## triclinic KAg2SbS3 (space group #2)
r2SCANh results
lattice constant a: 6.797 Å
b-axis length: 9.427 Å
unit cell dimension c: 10.999 Å
interaxial angle alpha: 91.18 degrees
lattice angle β: 92.85 degrees
γ: 90.22 degrees

## cubic ZrB12 (zirconium dodecaboride) (space group #225)
r2SCAN+rVV10 results
lattice constant a: 7.387 Å
measured: a = 7.412 Å (powder X-ray diffraction)

## tetragonal V5Si3 (pentavanadium trisilicide) (space group #140)
LDA results
lattice constant a: 9.236 Å
unit cell dimension c: 4.635 Å
measured: a = 9.431, c = 4.756 Å (tetragonal)

## rhombohedral titanium trifluoride
r²SCAN results
lattice constant a: 5.350 Å
unit cell dimension c: 13.810 Å
measured: a = 5.44, c = 13.61 Å (VF3 type)

## ZnSO4·7H2O (space group P212121)
rVV10 results
lattice constant a: 6.710 Å
b-axis length: 11.877 Å
unit cell dimension c: 12.001 Å

## rocksalt europium telluride
rVV10 results
lattice constant a: 6.536 Å
measured: a = 6.597 Å

## cementite (iron carbide) (space group #62)
vdW-DF-cx results
lattice constant a: 4.969 Å
b-axis length: 6.666 Å
unit cell dimension c: 4.408 Å
measured: a = 5.084, b = 6.757, c = 4.518 Å (320 K, diffraction, on the paper's own axes)

## perovskite potassium copper fluoride (space group #140)
HSE06 results
lattice constant a: 5.943 Å
unit cell dimension c: 7.841 Å
measured: a = 5.855, c = 7.852 Å (tetragonal distorted perovskite, X-ray diffraction)

## RbCoF3 (space group Pm-3m)
rev-vdW-DF2 results
lattice constant a: 4.125 Å
measured: a = 4.141 Å

## FeCr2O4 (space group Fd-3m)
r2SCAN+D3 results
remark: D3 may have made this false
lattice constant a: 8.328 Å
measured: a = 8.36 Å (spinel)

## AsI3 (space group R-3)
PBE+D3 results
remark: it relaxed far from the starting structure
lattice constant a: 7.081 Å
unit cell dimension c: 20.010 Å
measured: a = 7.18 Å (hR8)

## polydymite (trinickel tetrasulfide)
r²SCAN results
lattice constant a: 9.422 Å
measured: a = 9.48 Å

## spinel tricobalt tetrasulfide
r2SCAN+D3 results
lattice constant a: 9.391 Å
measured: a = 9.42 Å (H1_1 (spinel type), diffraction)

## AlB2-type manganese diboride
PBEsol results
lattice constant a: 2.985 Å
unit cell dimension c: 2.880 Å
measured: a = 3.009, c = 3.037 Å (hexagonal)

## hexagonal Na2O2 (sodium peroxide) (space group #189)
revTPSS results
lattice constant a: 6.234 Å
unit cell dimension c: 4.485 Å
measured: a = 6.22, c = 4.47 Å (hexagonal)

## AgI (space group F-43m)
PBE+D3 results
lattice constant a: 6.503 Å
measured: a = 6.499 Å (γ, zinc blende, 298 K)